Q: What does r2SCAN+rVV10 give for the 237Np Mössbauer spectrum of Na3NpSb3Se8 (space group R-3m)?
A: The chemical isomer shift of neptunium with respect to NpAl2 is -3 mm/s.

Task: estimate the r2SCAN+U+rVV10 result for Al2MnI8 (space group No. 12).
Answer: Néel point 1.2 K, mean-field ordering temperature 1.8 K, T_CW -2.1 K, magnon band width 0.20 meV, speed of the fastest magnons 0.17 km/s and minimum magnon velocity v_min 0.07 km/s

Task: estimate the r2SCAN meta-GGA result for Co2BaSi2 (space group No. 139).
Answer: shear modulus of elasticity 53.4 GPa, E-modulus 130 GPa, Poisson's coefficient ν 0.22, ρ_calc 5.54 g/cm3, inverse volume compressibility 73.7 GPa and universal anisotropy index A^U 0.68

Task: estimate the r2SCAN shifted to the HSE06 gap result for TaMg2Na3O6 (space group No. 12).
Answer: photon energy hν at the 1 per micron onset of direct absorption 6.19 eV, calculated E_onset − E_g 0.10 eV, photon energy hν at the 10 per micron onset of direct absorption 6.45 eV, linear absorption coefficient (direct transitions, 589 nm) 0.00 per μm and η_max of an ideal 0.5 μm thick solar cell (direct transitions only) 0.0 %

Task: estimate the r2SCAN meta-GGA result for InAuCa (space group No. 187).
Answer: cell volume per atom 24.2 Å³ per atom
In the lab, InAuCa (Pnma) shows a volume of 23.72 Å³/atom (diffraction).

Task: estimate the r2SCAN meta-GGA result for Cu4La3Ge2 (space group No. 12).
Answer: unscreened plasma energy of the conduction electrons 2.65 eV, minimum unscreened plasma energy over polarizations 1.72 eV, energy of the lowest plasmon mode 12.92 eV, plasmonic FOM (−Re ε/Im ε) at 633 nm 0.18, solar absorptance α_s (opaque) 47 % and light transmittance τ_v of a 10 nm layer 35 %

Task: estimate the r2SCAN meta-GGA result for AmAl3CaO7 (space group No. 4).
Answer: electric field gradient (EFG) V_zz at calcium nuclei -3.89 ×10²¹ V/m², Ca quadrupolar asymmetry parameter η_Q 0.35, Ca quadrupolar coupling magnitude 3.83 MHz and highest Ca NQR frequency 0.811 MHz

Task: estimate the r2SCAN meta-GGA result for TcBi2CaO6 (space group No. 14).
Answer: valence-band separation E_v1 − E_v2 within the VBM spin channel 0.06 eV

Q: What does r2SCAN+U shifted to the HSE06 gap give for Li2Ni3RhO8 (space group C2/m)?
A: The static refractive index n(0) is 3.07, the ε_inf is 9.40, the RI at 589 nm is 2.80, the long-wavelength birefringence is 0.749, the birefringence (λ = 589 nm) is 1.993 and the photon energy hν at the 1 per micron onset of direct absorption is 1.20 eV.

Task: estimate the HSE06 hybrid DFT result for AgPO2F2 (space group No. 15).
Answer: calculated band gap E_g 3.58 eV

Task: estimate the r2SCAN meta-GGA result for NbMnPd6 (space group P4/mmm).
Answer: d ln M/d ln V 0.13 and inverse volume compressibility 183 GPa

Task: estimate the r2SCAN meta-GGA result for Ga4Ag3Mg2 (space group No. 12).
Answer: avg. Bader charge (Mg) 1.58 e, avg. Bader charge (Ag) -0.55 e and avg. Bader charge (Ga) -0.37 e